{"formula": "Hf2Ru5N7", "sg": "C2/m, #12", "xc": "PET-OMAD-S (machine-learned potential)", "remark": "without LO-TO splitting", "highest zone-center phonon [cm⁻¹]": 590}
{"formula": "Mg3Zn2Cd3Se8", "sg": "Pm", "xc": "r2SCAN", "density [g/cm³]": 4.635, "mean distance to the nearest neighbour [Å]": 2.529, "lattice constant a [Å]": 7.300, "lattice constant b [Å]": 4.199, "lattice constant c [Å]": 13.71, "β of the conventional cell [°]": 90.04}
{"formula": "WTi2VO8", "sg": "C222, #21", "case": "uniaxial strain ∥ [010]: +2.4%", "xc": "PBEsol", "lattice constant a [Å]": 5.439, "lattice constant b [Å]": 9.342, "lattice constant c [Å]": 5.441, "density [g/cm³]": 5.508, "mean distance to the nearest neighbour [Å]": 1.922, "shortest distance from V to its first shell of neighbours [Å]": 1.969}
{"formula": "MoReS2Se2", "sg": "P-6m2, #187", "case": "uniaxial strain ∥ [1-100]: +0.5%", "xc": "optB88-vdW", "density of states within about 0.2 eV of the Fermi level [states/eV per atom]": 0.403}
{"formula": "Cr2VWMn4", "sg": "R-3m, #166", "case": "(0001) biaxial strain, ε = +1.5%", "xc": "PET-OMAD-S (machine-learned potential)", "volume [Å³ per atom]": 11.7}
{"formula": "Si2GeO6", "sg": "C222, #21", "case": "under biaxial strain of +2% in the (100) plane, other dimensions fixed", "xc": "HSE06@PBE", "theoretical band gap [eV]": 6.24}
{"formula": "Y2ScGaAlN5", "sg": "Cm, #8", "case": "uniaxial strain ∥ [100]: +1.5%", "xc": "B3LYP", "theoretical smallest direct gap [eV]": 2.937}
{"formula": "TaNbCo3Ga", "sg": "P-6m2, #187", "xc": "PBE", "volume [Å³ per atom]": 13.3}
{"formula": "GdIn", "sg": "Pm-3m", "xc": "PBEsol+SOC", "remark": "doubtful", "density of states within about 0.2 eV of the Fermi level [states/eV per atom]": 1.198}
{"formula": "CaY2Ta2O9", "sg": "I4/mmm, #139", "case": "4 GPa", "xc": "PBEsol", "electron effective mass [electron masses]": 0.41}
{"formula": "SnSi5C6", "sg": "P3m1, #156", "case": "uniaxial strain ∥ [0001]: +1.6%", "xc": "PBE", "hole mass (harmonic mean over directions) [m_e]": 0.595, "energy relative to the unstrained cell [meV/atom]": 4.148, "uniaxial stress, positive in tension [GPa]": 7.291}
{"formula": "Sr2NiTeO6", "sg": "I4/m, #87", "case": "uniaxial strain ∥ [001]: -0.5%", "xc": "MACE-MPA-0 (machine-learned potential)", "remark": "not the ground state", "volume [Å³ per atom]": 13.0, "expt.": "unstrained Sr2NiTeO6 (C2/m): volume 12.34 Å³/atom (diffraction)"}
{"formula": "wurtzite InN", "sg": "P63mc, #186", "xc": "PET-OMat-S+D3(BJ) (machine-learned potential)", "volume [Å³ per atom]": 15.7, "expt.": "volume 15.39 Å³/atom (diffraction)"}
{"formula": "Ba2Sn", "sg": "Pnma, #62", "case": "uniaxial strain ∥ [001]: +1.5%", "xc": "RPBE", "volume [Å³ per atom]": 46.5}
{"formula": "NbSeTe", "sg": "P-6m2, #187", "xc": "PBE+D3(BJ)", "volume [Å³ per atom]": 23.2}
{"formula": "CrNbO4", "sg": "I-4m2, #119", "case": "(110) biaxial strain, ε = +0.5%", "xc": "r2SCAN", "remark": "doubtful", "theoretical band gap [eV]": 0.47, "expt.": "unstrained CrNbO4 (alloy, P42/mnm): band gap 2.39 eV (UV-vis diffuse reflectance)"}
{"formula": "TaSiC2", "sg": "P63mc, #186", "xc": "MACE-MPA-0 (machine-learned potential)", "volume [Å³ per atom]": 12.5}
{"formula": "Ga4TeSSe2", "case": "sheet", "xc": "MACE-MPA-0 (machine-learned potential)", "lowest optical phonon at the zone centre (negative if imaginary) [cm⁻¹]": 55.05}
{"formula": "ordered Mg0.5Zn0.5O", "sg": "R3m, #160", "xc": "PBE", "static dielectric constant": 7.8}
{"formula": "In2Al2N3P", "sg": "Pmm2, #25", "case": "under biaxial strain of +2.25% in the (001) plane, other dimensions fixed", "xc": "r2SCAN", "density of states within about 0.2 eV of the Fermi level [states/eV per atom]": 0.060, "energy relative to the unstrained cell [meV/atom]": 13.37, "mean in-plane stress, positive in tension [GPa]": 6.268}
{"formula": "KYZr2O6", "sg": "P4/mmm, #123", "xc": "HSE06@PBE", "theoretical band gap [eV]": 4.62}
{"formula": "FeAsCl", "sg": "Pmn21, #31", "case": "7.5 GPa", "xc": "PBEsol", "volume [Å³ per atom]": 14.7}
{"formula": "NiAs-type CrTe", "xc": "MACE-MPA-0 (machine-learned potential)", "volume [Å³ per atom]": 23.3, "expt.": "volume 21.31 Å³/atom (diffraction)"}
{"formula": "β-SnS", "xc": "LDA (VWN)", "remark": "doubtful: it includes the strain energy of another functional's geometry", "energy relative to the Pnma structure [meV/atom]": 0.98}
{"formula": "Sc2GaAlN4", "sg": "R3m, #160", "xc": "PET-OMat-S (machine-learned potential)", "formation energy [eV per atom]": -1.25}
{"formula": "SrZrO3", "sg": "Cmcm, #63", "xc": "PBEsol", "remark": "doubtful", "hole mass (harmonic mean over directions) [m_e]": 1.806}
{"formula": "La3ReO8", "sg": "Cmcm, #63", "case": "uniaxial strain ∥ [100]: +0.5%", "xc": "PBEsol", "energy relative to the unstrained cell [meV/atom]": 0.120, "uniaxial stress, positive in tension [GPa]": 0.660}
{"formula": "Pb3P2As4I4", "sg": "P3m1, #156", "xc": "rev-vdW-DF2", "formation energy [eV per atom]": 0.10}
{"formula": "ordered Cd0.2Zn0.8S", "sg": "I-4m2, #119", "xc": "LDA", "density [g/cm³]": 4.515, "mean distance to the nearest neighbour [Å]": 2.320, "lattice constant a [Å]": 3.802, "lattice constant c [Å]": 27.18, "mean distance from the S site to its 4 nearest neighbours [Å]": 2.339}
{"formula": "ordered GeS0.125Se0.875", "sg": "Pm, #6", "case": "[010]–[100] shear strain: +3.6%", "xc": "rev-vdW-DF2", "remark": "doubtful", "electron effective mass [electron masses]": 0.24}
{"formula": "ZnSiN2", "sg": "R3m, #160", "xc": "PET-MAD-S 1.6 (machine-learned potential)", "bulk modulus [GPa]": 186}
{"formula": "tetragonal rutile SnO2", "case": "uniaxial strain ∥ [001]: -1.5%", "xc": "rigid-ion Morse (force field)", "volume [Å³ per atom]": 11.9, "expt.": "unstrained SnO2 (P42/mnm): volume 11.92 Å³/atom (diffraction)"}